PBEsol on HSE06 bands + SOC predicts that NaLiMgS2 [P3m1] has an electron mobility at 300 K (mean over directions) of 107.6 cm²/(V s), an electron mobility at 300 K (in the basal plane) of 113.7 cm²/(V s) and an electron mobility at 300 K (along c) of 95.32 cm²/(V s).
PBEsol on HSE06 bands + SOC gives tetragonal PbZnP₂ [I4̄2d, No. 122] an electron mobility at 300 K (mean over directions) of 15750 cm²/(V s), an electron mobility at 300 K (in the basal plane) of 17300 cm²/(V s), an electron mobility at 300 K (along c) of 12650 cm²/(V s), a hole mobility at 300 K (mean over directions) of 356.8 cm²/(V s), a hole mobility at 300 K (in the basal plane) of 389.3 cm²/(V s) and a hole mobility at 300 K (along c) of 291.6 cm²/(V s).
PBEsol on HSE06 bands + SOC predicts that bct Si [I4/mmm] (-0.75% uniaxial strain along [001]) (remark: doubtful) has an electron mobility at 300 K (mean over directions) of 1360 cm²/(V s), an electron mobility at 300 K (along the stress) of 868.0 cm²/(V s), an electron mobility at 300 K (across the stress, on average) of 1606 cm²/(V s), a hole mobility at 300 K (mean over directions) of 755.1 cm²/(V s), a hole mobility at 300 K (along the stress) of 466.5 cm²/(V s) and a hole mobility at 300 K (across the stress, on average) of 899.4 cm²/(V s). As measured, unstrained Si (Fd-3m) has a hole mobility of 500 cm²/(V s) (295 K, drift mobility). As measured, unstrained Si (diamond cubic, Fd-3m) has an electron mobility of 0.14 m²/(V s) (298 K).
PBEsol on HSE06 bands + SOC predicts that ScIn2N3 [P-3m1] has an electron mobility at 300 K (mean over directions) of 1255 cm²/(V s), an electron mobility at 300 K (in the basal plane) of 1223 cm²/(V s), an electron mobility at 300 K (along c) of 1320 cm²/(V s), an electron mobility at 300 K (in the strained plane, on average) of 1223 cm²/(V s), an electron mobility at 300 K (normal to the strained plane) of 1320 cm²/(V s) and a hole mobility at 300 K (mean over directions) of 122.8 cm²/(V s).
PBEsol on HSE06 bands + SOC predicts that hexagonal WZnN₂ [P6₃/mmc, No. 194] (-0.75% (101̄0) biaxial strain) has an electron mobility at 300 K (mean over directions) of 102.8 cm²/(V s), an electron mobility at 300 K (in the strained plane, on average) of 110.4 cm²/(V s), an electron mobility at 300 K (normal to the strained plane) of 87.47 cm²/(V s), a hole mobility at 300 K (mean over directions) of 84.65 cm²/(V s), a hole mobility at 300 K (in the strained plane, on average) of 82.32 cm²/(V s) and a hole mobility at 300 K (normal to the strained plane) of 89.31 cm²/(V s).
PBEsol on HSE06 bands + SOC predicts that AlBP2 [P-4m2] (at 4 GPa) has an electron mobility at 300 K (mean over directions) of 298.9 cm²/(V s), an electron mobility at 300 K (in the basal plane) of 262.1 cm²/(V s), an electron mobility at 300 K (along c) of 372.4 cm²/(V s), a hole mobility at 300 K (mean over directions) of 501.9 cm²/(V s) and a hole mobility at 300 K (in the basal plane) of 507.5 cm²/(V s).
PBEsol on HSE06 bands + SOC predicts that Ag2CaSnS4 [I-42m] (remark: doubtful) has an electron mobility at 300 K (mean over directions) of 179.6 cm²/(V s), an electron mobility at 300 K (in the basal plane) of 179.8 cm²/(V s), an electron mobility at 300 K (along c) of 179.2 cm²/(V s), a hole mobility at 300 K (mean over directions) of 12.88 cm²/(V s), a hole mobility at 300 K (in the basal plane) of 13.66 cm²/(V s) and a hole mobility at 300 K (along c) of 11.32 cm²/(V s).
PBEsol on HSE06 bands + SOC gives chalcopyrite zinc silicon phosphide (-1% (100) biaxial strain) an electron mobility at 300 K (mean over directions) of 663.0 cm²/(V s), an electron mobility at 300 K (in the strained plane, on average) of 568.2 cm²/(V s) and an electron mobility at 300 K (normal to the strained plane) of 852.6 cm²/(V s). In experiments on ZnSiP2 (I-42d), the electron mobility is 100 cm²/(V s) (n-type, 1e17-1e18 cm-3).
PBEsol on HSE06 bands + SOC predicts that wurtzite InP [P63mc] (-3% biaxial strain in the (10-10) plane) has an electron mobility at 300 K (mean over directions) of 1089 cm²/(V s), an electron mobility at 300 K (in the strained plane, on average) of 951.8 cm²/(V s), an electron mobility at 300 K (normal to the strained plane) of 1364 cm²/(V s), a hole mobility at 300 K (mean over directions) of 269.8 cm²/(V s), a hole mobility at 300 K (in the strained plane, on average) of 348.1 cm²/(V s) and a hole mobility at 300 K (normal to the strained plane) of 113.2 cm²/(V s). In the lab, unstrained InP (F-43m) shows a hole mobility of 200 cm²/(V s) (300 K, handbook's upper value for pure samples). In the lab, unstrained InP (phase not stated) shows an electron mobility of 4600 cm²/(V s) (single crystal, 298 K, typical bulk value).
PBEsol on HSE06 bands + SOC predicts that rhombohedral Sc₂CS [R3m, No. 160] (-1% (0001) biaxial strain) (remark: doubtful) has an electron mobility at 300 K (mean over directions) of 484.3 cm²/(V s), an electron mobility at 300 K (in the strained plane, on average) of 607.8 cm²/(V s), a hole mobility at 300 K (mean over directions) of 184.0 cm²/(V s), a hole mobility at 300 K (in the strained plane, on average) of 209.2 cm²/(V s) and a hole mobility at 300 K (normal to the strained plane) of 133.6 cm²/(V s).
PBEsol on HSE06 bands + SOC predicts that monoclinic AlB₂N₃ [Cm, No. 8] (+1% (001) biaxial strain) has an electron mobility at 300 K (mean over directions) of 96.69 cm²/(V s), an electron mobility at 300 K (in the strained plane, on average) of 104.3 cm²/(V s) and an electron mobility at 300 K (normal to the strained plane) of 81.38 cm²/(V s).
PBEsol on HSE06 bands + SOC gives NaLiSe [P4/nmm] an electron mobility at 300 K (mean over directions) of 109.2 cm²/(V s), an electron mobility at 300 K (in the basal plane) of 106.5 cm²/(V s) and an electron mobility at 300 K (along c) of 114.5 cm²/(V s).
PBEsol on HSE06 bands + SOC gives cubic NaK₂P [F4̄3m, No. 216] an electron mobility at 300 K (mean over directions) of 167.7 cm²/(V s).
PBEsol on HSE06 bands + SOC gives orthorhombic ordered Mg₀.₅Zn₀.₅O [Cmmm, No. 65] (+0.5% (001) biaxial strain) an electron mobility at 300 K (mean over directions) of 268.6 cm²/(V s), an electron mobility at 300 K (in the strained plane, on average) of 260.5 cm²/(V s) and an electron mobility at 300 K (normal to the strained plane) of 284.7 cm²/(V s).
PBEsol on HSE06 bands + SOC gives CuPt-ordered In₀.₅Al₀.₅P an electron mobility at 300 K (mean over directions) of 319.7 cm²/(V s), an electron mobility at 300 K (in the basal plane) of 290.6 cm²/(V s), an electron mobility at 300 K (along c) of 377.9 cm²/(V s), a hole mobility at 300 K (mean over directions) of 170.5 cm²/(V s) and a hole mobility at 300 K (in the basal plane) of 225.6 cm²/(V s). When In0.5Al0.5P (alloy, F-43m) is measured, the electron mobility is 400 cm²/(V s) (1e+17 carriers per cm³, 300 K, n-type, Se-doped).
PBEsol on HSE06 bands + SOC predicts that wurtzite ZnTe [P63mc] (+2.4% biaxial strain in the (0001) plane) has an electron mobility at 300 K (mean over directions) of 574.1 cm²/(V s), an electron mobility at 300 K (in the strained plane, on average) of 608.7 cm²/(V s), an electron mobility at 300 K (normal to the strained plane) of 504.8 cm²/(V s), a hole mobility at 300 K (mean over directions) of 116.3 cm²/(V s), a hole mobility at 300 K (in the strained plane, on average) of 82.10 cm²/(V s) and a hole mobility at 300 K (normal to the strained plane) of 184.6 cm²/(V s). In experiments on ZnTe (F-43m), the hole mobility is 0.01 m²/(V s) (300 K, p-type). In experiments on ZnTe (phase not stated), the electron mobility is 340 cm²/(V s) (298 K, measured on illuminated samples).
PBEsol on HSE06 bands + SOC gives rhombohedral ordered Sr₀.₅Ca₀.₅Te [R3̄m, No. 166] an electron mobility at 300 K (mean over directions) of 72.54 cm²/(V s), an electron mobility at 300 K (in the basal plane) of 72.19 cm²/(V s), an electron mobility at 300 K (along c) of 73.25 cm²/(V s), a hole mobility at 300 K (mean over directions) of 55.18 cm²/(V s), a hole mobility at 300 K (in the basal plane) of 53.05 cm²/(V s) and a hole mobility at 300 K (along c) of 59.43 cm²/(V s).
PBEsol on HSE06 bands + SOC gives tetragonal ordered Mg₀.₅Cd₀.₅Se [P4̄m2, No. 115] (-3.6% (001) biaxial strain) an electron mobility at 300 K (mean over directions) of 390.9 cm²/(V s), an electron mobility at 300 K (in the strained plane, on average) of 389.9 cm²/(V s), an electron mobility at 300 K (normal to the strained plane) of 393.0 cm²/(V s), a hole mobility at 300 K (mean over directions) of 44.73 cm²/(V s), a hole mobility at 300 K (in the strained plane, on average) of 51.45 cm²/(V s) and a hole mobility at 300 K (normal to the strained plane) of 31.30 cm²/(V s).
PBEsol on HSE06 bands + SOC predicts that wurtzite indium(III) nitride [P6₃mc, No. 186] (shear strain of +3.6% between the [11̄00] and [112̄0] directions) has an electron mobility at 300 K (mean over directions) of 5577 cm²/(V s). As measured, InN (wurtzite, P63mc) has an electron mobility of 3200 cm²/(V s) (298 K, low doping).
PBEsol on HSE06 bands + SOC gives PtS [P42/mmc] (+1.5% shear strain between [001] and [100]) an electron mobility at 300 K (mean over directions) of 383.9 cm²/(V s).
PBEsol on HSE06 bands + SOC predicts that h-BN [P63/mmc] has an electron mobility at 300 K (mean over directions) of 52.08 cm²/(V s), an electron mobility at 300 K (in the basal plane) of 74.22 cm²/(V s), an electron mobility at 300 K (along c) of 7.777 cm²/(V s), an electron mobility at 300 K (along the stress) of 74.22 cm²/(V s), an electron mobility at 300 K (across the stress, on average) of 41.00 cm²/(V s) and a hole mobility at 300 K (mean over directions) of 85.29 cm²/(V s). As measured, it has an electron mobility of 50 cm²/(V s) (hexagonal) and a hole mobility of 20 cm²/(V s) (hexagonal (h-BN)).
PBEsol on HSE06 bands + SOC predicts that wurtzite cadmium(II) sulfide has an electron mobility at 300 K (mean over directions) of 387.0 cm²/(V s), an electron mobility at 300 K (in the basal plane) of 390.0 cm²/(V s), an electron mobility at 300 K (along c) of 381.0 cm²/(V s), an electron mobility at 300 K (in the strained plane, on average) of 390.0 cm²/(V s), an electron mobility at 300 K (normal to the strained plane) of 381.0 cm²/(V s) and a hole mobility at 300 K (mean over directions) of 23.75 cm²/(V s). In the lab, it shows an electron mobility of 250 cm²/(V s) (295 K), an electron mobility of 265 cm²/(V s) (in the basal plane, 295 K, drift mobility, time of flight), an electron mobility of 300 cm²/(V s) (298 K) and a hole mobility of 50 cm²/(V s) (wurtzite, 300 K).
PBEsol on HSE06 bands + SOC gives trigonal ordered Sc₀.₅In₀.₅N [P3m1, No. 156] (under uniaxial strain of -4.5% in the [11̄00] direction) an electron mobility at 300 K (mean over directions) of 730.2 cm²/(V s), an electron mobility at 300 K (along the stress) of 874.1 cm²/(V s), an electron mobility at 300 K (across the stress, on average) of 658.3 cm²/(V s), a hole mobility at 300 K (mean over directions) of 40.22 cm²/(V s), a hole mobility at 300 K (along the stress) of 84.88 cm²/(V s) and a hole mobility at 300 K (across the stress, on average) of 17.90 cm²/(V s).
PBEsol on HSE06 bands + SOC gives trigonal ordered In₀.₅Ga₀.₅P [P3m1, No. 156] an electron mobility at 300 K (mean over directions) of 2306 cm²/(V s), an electron mobility at 300 K (in the basal plane) of 2533 cm²/(V s), an electron mobility at 300 K (along c) of 1852 cm²/(V s), a hole mobility at 300 K (mean over directions) of 175.8 cm²/(V s), a hole mobility at 300 K (in the basal plane) of 208.1 cm²/(V s) and a hole mobility at 300 K (along c) of 111.0 cm²/(V s). In experiments on In0.5Ga0.5P (alloy, F-43m), the electron mobility is 3000 cm²/(V s) (2e+15 carriers per cm³, 300 K, n-type, undoped), the electron mobility is 3000 cm²/(V s) (2e+15 carriers per cm³, 300 K, undoped, n-type) and the hole mobility is 40 cm²/(V s) (1e+18 carriers per cm³, 300 K, p-type, Zn-doped).
PBEsol on HSE06 bands + SOC predicts that tetragonal ordered Sn₀.₅Ge₀.₂₅Si₀.₂₅ [P4̄m2, No. 115] (at 2 gigapascals) (remark: doubtful) has an electron mobility at 300 K (mean over directions) of 12120 cm²/(V s) and an electron mobility at 300 K (in the basal plane) of 11360 cm²/(V s).
PBEsol on HSE06 bands + SOC predicts that trigonal GeSi₂ [P3m1, No. 156] (remark: doubtful) has an electron mobility at 300 K (mean over directions) of 1191 cm²/(V s), an electron mobility at 300 K (in the basal plane) of 1211 cm²/(V s), an electron mobility at 300 K (along c) of 1150 cm²/(V s), an electron mobility at 300 K (along the stress) of 1150 cm²/(V s), an electron mobility at 300 K (across the stress, on average) of 1211 cm²/(V s) and a hole mobility at 300 K (mean over directions) of 1279 cm²/(V s).
PBEsol on HSE06 bands + SOC predicts that InGaAlN3 [P3m1] (-1% uniaxial strain along [0001]) has an electron mobility at 300 K (mean over directions) of 1336 cm²/(V s), an electron mobility at 300 K (along the stress) of 1455 cm²/(V s), an electron mobility at 300 K (across the stress, on average) of 1277 cm²/(V s), a hole mobility at 300 K (mean over directions) of 32.63 cm²/(V s), a hole mobility at 300 K (along the stress) of 3.757 cm²/(V s) and a hole mobility at 300 K (across the stress, on average) of 47.06 cm²/(V s).
PBEsol on HSE06 bands + SOC predicts that cubic SnIrNb [F4̄3m, No. 216] has an electron mobility at 300 K (mean over directions) of 507.9 cm²/(V s) and a hole mobility at 300 K (mean over directions) of 87.88 cm²/(V s).
PBEsol on HSE06 bands + SOC gives tetragonal ordered Ba₀.₅Sr₀.₅Te [P4/mmm, No. 123] an electron mobility at 300 K (mean over directions) of 52.40 cm²/(V s), an electron mobility at 300 K (in the basal plane) of 54.79 cm²/(V s), an electron mobility at 300 K (along c) of 47.62 cm²/(V s), an electron mobility at 300 K (along the stress) of 47.62 cm²/(V s) and an electron mobility at 300 K (across the stress, on average) of 54.79 cm²/(V s).
PBEsol on HSE06 bands + SOC predicts that cubic BaTe (barium telluride) [Pm3̄m, No. 221] has an electron mobility at 300 K (mean over directions) of 52.35 cm²/(V s), an electron mobility at 300 K (in the strained plane, on average) of 52.35 cm²/(V s), an electron mobility at 300 K (normal to the strained plane) of 52.35 cm²/(V s), a hole mobility at 300 K (mean over directions) of 55.66 cm²/(V s), a hole mobility at 300 K (in the strained plane, on average) of 55.66 cm²/(V s) and a hole mobility at 300 K (normal to the strained plane) of 55.66 cm²/(V s).
PBEsol on HSE06 bands + SOC gives cubic RhScLiSb [F4̄3m, No. 216] an electron mobility at 300 K (mean over directions) of 116.6 cm²/(V s) and a hole mobility at 300 K (mean over directions) of 194.5 cm²/(V s).
PBEsol on HSE06 bands + SOC predicts that trigonal GaSc₂N₃ [P3̄m1, No. 164] (+0.5% (0001) biaxial strain) has an electron mobility at 300 K (mean over directions) of 350.6 cm²/(V s), an electron mobility at 300 K (in the strained plane, on average) of 356.1 cm²/(V s), an electron mobility at 300 K (normal to the strained plane) of 339.7 cm²/(V s), a hole mobility at 300 K (mean over directions) of 190.8 cm²/(V s), a hole mobility at 300 K (in the strained plane, on average) of 78.19 cm²/(V s) and a hole mobility at 300 K (normal to the strained plane) of 416.1 cm²/(V s).